First-principles data

At the PBE+D3(BJ) level, orthorhombic AlB3N4 (#44) shows a volume of 10 Å³ per atom.
At the DFT-PBEsol level, AlB2-type HfB2 (#191) shows a volume of 10 Å³ per atom. In the lab, it shows a volume of 9.90 Å³/atom (diffraction).
According to DFT-PBE, tetragonal Ga3NAs2 (#119) has a volume of 19 Å³ per atom.
According to DFT-PBEsol, orthorhombic Re2RuPtSi2 (#31) (-0.8% (010) biaxial strain) has a volume of 14 Å³ per atom.